Formula; Symmetry; Case; lab value; Functional; Remark; Result
LiFe6Ge4; R-3m; -; volume = 13.13 Å³/atom (diffraction); PET-OMat-S (machine-learned potential); -; mean atomic volume 13 A^3/atom
Sn4PbS3Te2; R3m; -; -; PET-OMAD-S (machine-learned potential); -; mean atomic volume 27 A^3/atom
Ra; Im-3m; (110) surface, 7.2 Å film; -; r2SCAN; -; surface energy γ 0.3 J/m²
tetragonal InBi(100) surface; P4/nmm; thickness t = 14.7 Å; -; PW91; -; work function Φ 4.1 eV
In2Al2P2SbAs; Pm; -; -; PET-MAD-S 1.6 (machine-learned potential); -; mean atomic volume 26 A^3/atom
Ni2GeSi; P21/m; (010) surface, 5.1 Å film; -; PW91; -; work function Φ 4.3 eV
orthorhombic CdP2; -; neutral phosphorus vacancy (site 1 of 2), supercell of 24 atoms; -; SCAN; -; "total magnetization of the cell 1 μB; maximum atom-resolved spin moment 0.227 μB"
WSeTe; P-3m1; sheet, 1 layer; -; HSE06@PBE; -; theoretical minimum vertical band gap 2.098 eV
orthorhombic PtNiGeSi; Pmn21; -; -; PBEsol; -; mean atomic volume 14 A^3/atom
rock-salt PbSe; Fm-3m; -; volume = 28.71 Å³/atom (diffraction); LAK; -; mean atomic volume 31 A^3/atom
trigonal ordered Sn0.25Si0.75C; P3m1; neutral silicon vacancy (site 2 of 3), biaxially strained by -1.5% in the (0001) plane (ordered-cell indices), supercell of 32 atoms; -; PBEsol; doubtful; "total magnetization of the cell 0.312 μB; maximum atom-resolved spin moment 0.062 μB"
antifluorite Li2S; Fm-3m; Na substituting for Li, 1 in 32; -; r2SCANh; -; "theoretical maximum gap around the Fermi energy 4.470 eV; theoretical highest occupied to lowest unoccupied eigenvalue gap 4.470 eV"